Simulation summary

r²SCAN gives ScRhGaAl4 (P4/mmm) a bulk modulus B of 108 GPa. rev-vdW-DF2 predicts that Pd$_3$TeS$_3$Se$_2$ (P3m1) has an atomic volume of 19.1 Å³ per atom. LDA predicts that YNiAl4Si2 (R-3m) has a calculated bandgap of 0.00 eV. In the lab, Ba2BiTaO6 (R-3) shows a band gap of 3.2 eV (film, 40 nm, optical absorption). evGW0@PBEsol predicts that Ba2BiTaO6 (C2/m) has a calculated smallest valence-to-conduction band gap at the same k-point of 3.677 eV and a 50th-percentile optical transition energy of 8.082 eV. PBEsol predicts that CaCoZn$_3$ (Pm$\bar{3}$m) (cell parameters taken from BaCoZn$_3$) has a mean NN distance of 2.536 Å and an average distance from the Ca site to its 12 nearest neighbors of 3.311 Å. PBEsol predicts that FeRhAg (P4/nmm) (remark: not the ground state) has a DOS near E$_F$ (about ±0.2 eV) of 1.056 states/eV per atom, a spin polarisation near the Fermi level of -9.96 %, a largest local magnetic moment (spin contribution) of 2.656 μB, a MAE per atom (> 0 for easy axis) of 0.054 meV per atom, a MAE density (easy axis if positive) of 0.626 MJ/m³ and an orbital moment m$_{orb}$ of the most strongly magnetic element of 0.068 μB. r2SCAN0 predicts that LiCuZnHfS4 (P222) (+2% uniaxial strain along [010], other dimensions held) has a calculated bandgap of 3.44 eV. optB88-vdW gives HfSnSe$_4$ (P$\bar{3}$m1) (biaxially strained by +2% in the (0001) plane) a frequency of the lowest Γ-point optical mode (negative values denote imaginary frequencies) of 17.23 cm⁻¹.